First-principles data

- YMnSi (space group P4/nmm): DFT (PBEsol) net magnetic moment μ 0.61 μB/atom
- marcasite-type CuSe2 (100) surface, 10.0 Å thick layer: DFT (PBEsol) calculated bandgap energy 0.00 eV [experiment: bulk CuSe2 (Pa-3): band gap = 0 eV (a metal, no gap)]
- BAlNP (11-20) surface (space group R3m, #160), 6.3 Å thick layer: DFT (PBEsol) specific surface energy 1.63 J m⁻²
- Co3Ni2Si10 (space group R-3m): DFT (PBEsol) heat of formation -0.55 eV atom⁻¹